Compound & Symmetry & Case & Functional & Remark & Calculated band-gap energy [eV] & measured \\
\hline
vacancy-ordered double perovskite cesium hexachloroplatinate(IV) & - & -0.8% uniaxial strain along [110] & GLLB-SC & - & 3.57 & unstrained Cs2PtCl6 (Fm-3m): optical gap = 2.16 eV (powder) \\
Hg2ZnS3 & P-3m1 & - & MGGAC & - & 0.00 & - \\
In3GaTeS3 & Pm & +1% biaxial strain in the (001) plane & r²SCAN & - & 1.50 & - \\
Pd$_2$AuAgSn$_4$ & P$\bar{3}$m1 & +1.5% strain applied along the [0001] axis & HSE06 & - & 0.00 & - \\
Nb2PtPd3 & Pmm2 & -0.75% biaxial strain in the (100) plane & r²SCAN & - & 0.00 & - \\
IrB & Cmcm & ε$_{biax}$ = +3% in the (010) plane & r²SCAN & - & 0.00 & - \\
α-cristobalite SiO$_2$ & - & - & HSE06@PBE & - & 7.53 & SiO2 (phase not stated): band gap = 9.0 eV (300 K) \\
Mg$_4$Zn$_3$O$_7$ & R$\bar{3}$m & external pressure of 2 GPa & LDA & - & 2.34 & - \\
Ti$_3$Co$_2$Au$_3$ & P$\bar{6}$2m & - & HSE06 & - & 0.00 & - \\
Al$_5$N$_3$PAs & Imm2 & - & r2SCAN+D3(BJ) & - & 0.16 & - \\
Li2GeSe3 & Cc & - & r2SCAN+D3(BJ) & - & 2.08 & - \\
Mg$_3$Hg$_4$Se$_2$Te$_5$ & R3m & +0.8% strain applied along the [0001] axis & BEEF-vdW & - & 0.00 & - \\
Sr$_2$Ca$_2$AsBiO & I4mm & - & vdW-DF2 & - & 1.06 & - \\
CsSnTe$_2$ & I4/mcm & - & HLE17 & - & 0.00 & - \\
Ti$_5$Fe$_4$Ni & P4/mmm & - & r²SCAN & - & 0.00 & - \\
Rh$_5$PtNi$_4$ & P3m1 & ε = -3.6% along [0001], all other strain components zero & PBEsol & doubtful & 0.00 & - \\
ZnS & R3m & using the ZnSe cell parameters & M05 & - & 3.42 & unstrained ZnS (phase not stated): band gap = 3.67 eV (direct) \\
In3AsS3 & Cm & -2.25% biaxial strain in the (010) plane, other dimensions held & MGGAC & - & 1.47 & - \\
Mo$_5$Ag$_3$ & C2/m & - & PBEsol & - & 0.00 & - \\
U$_3$Si & I4/mmm & input structure in space group C2/m & HSE06 & - & 0.00 & U3Si (I4/mcm): band gap = 0 eV (metallic, no gap) \\
Fe$_3$CoAl$_4$ & P4/mmm & external pressure of 4 GPa & WC & - & 0.00 & - \\
ScIn$_3$S$_6$ & R32 & R32-ordered, unlike-pair fraction 50% & HSE12s & - & 2.22 & - \\
Y$_3$AlO$_6$ & R3 & external pressure of 9 GPa & r²SCAN & - & 5.30 & - \\
Fe$_2$Co$_2$Ni$_3$ & Cmmm & - & PBEsol+DMFT & - & 0.00 & - \\
MgLi$_2$SiS$_2$Se$_2$ & Fmm2 & - & HSE06 & - & 3.48 & - \\
Au$_{12}$Sn$_3$Sb & Fmm2 & - & PBEsol & - & 0.00 & - \\
C3H3N7O3 & P-1 & -1.6% biaxial strain in the (100) plane & HSE06+D3 & - & 4.39 & - \\
MgZn$_3$STe$_3$ & Amm2 & - & evGW0@r2SCAN & - & 1.81 & - \\
Ti2Hf2O7 & C2/m & on the lattice of Lu2Hf2O7 & r²SCAN & - & 0.52 & - \\
In$_3$Al$_3$Se$_2$Te$_4$ & Cm & ε$_{biax}$ = -0.5% in the (001) plane & rev-vdW-DF2 & - & 0.96 & - \\
YAuO2 & P63/mmc & -3% uniaxial strain along [11-20] & HSE06@PBE & - & 3.19 & - \\
Zr$_3$Ni$_4$Ge$_2$Si$_2$ & Immm & ε$_{biax}$ = +3% in the (010) plane & HISS & - & 0.00 & - \\